Q: What does PBE give for cubic LaFeO3?
A: The volume is 11.7 Å³ per atom.
As measured, LaFeO3 (Pnma) has a volume of 12.11 Å³/atom (diffraction).